Zr4V2C3N3 in P3m1, Ni substituting for V (next to 3 C and 3 N), 1 in 6 by PBEsol -> density of states within about 0.4 eV of the Fermi energy 0.378 states/eV per atom, net spin magnetisation per cell 0.000 μ_B, maximum spin magnetic moment on a single atom 0.000 μ_B
Al3CuPd2La3 in P31m, #157, Zr substitutional on La, 1/9 substitution by HSEsol -> density of states within about 0.4 eV of the Fermi energy 0.437 states/eV per atom
Sb6Se2Te7 in P1, #1 by HSEsol -> calculated largest Eg near the Fermi energy 0.265 eV, calculated HOMO-LUMO energy gap ΔEHL 0.265 eV
Mo2V in P21/m, #11 by HSE06 -> calculated E_gap 0.0 eV
AlGa2NAs2(010) in Cm, #8, 3.7 Å thick layer by PBEsol -> surface formation energy 0.5 J/m²
Ni2W in P6/mmm, #191, neutral missing W atom, simulation box of 36 atoms by HISS -> density of states within about 0.4 eV of the Fermi energy 0.588 states/eV per atom
Cu3PtAg4 in C2/m, #12 by EAM (force field) -> vt (polycrystal) 1.930 km/s, Debye temperature from elastic constants 262.7 K
Ni in Fm-3m, Sc substituting for Ni, 1 in 27 by r²SCAN -> density of states within about 0.4 eV of the Fermi energy 1.133 states/eV per atom, spin polarisation of the electronic states near the Fermi level -72.47 %, maximum spin magnetic moment on a single atom 0.839 μ_B
AsP3 in Cm, sheet, 2 layers by r²SCAN+rVV10 (remark: doubtful) -> ionization potential (IP) 5.9 eV
Al2InP3(010) in Cc, #9, 17.8 Å thick layer by HISS -> calculated E_gap 2.3 eV
beta-Sn3N4 in P63/m, #176 by CAM-B3LYP -> calculated E_gap 4.4 eV; vs experiment: Sn3N4 (Fd-3m): band gap 1.6 eV (powder, soft X-ray absorption and emission spectroscopy)
MgBi2O6 in P42/mnm, Ti substituting for Mg, 1 in 4 by PET-OMAD-S (machine-learned potential) -> ΔE_sub -3.3 eV
HfZrV4 in F-43m by r²SCAN+rVV10 -> density of states within about 0.4 eV of the Fermi energy 2.017 states/eV per atom
LuRa2SbO6 in Fm-3m, #225 by r²SCAN+rVV10 -> ΔHf -3.0 eV atom⁻¹
ordered CdS0.375Se0.625 in P3m1, #156, Sb substitutional on Se (site 2 of 5), 1/15 substitution by PBEsol -> ΔE_sub 2.3 eV
AlInPSb in Pmm2, #25 by vdW-DF-C09 -> calculated largest Eg near the Fermi energy 0.263 eV, calculated HOMO-LUMO energy gap ΔEHL 0.263 eV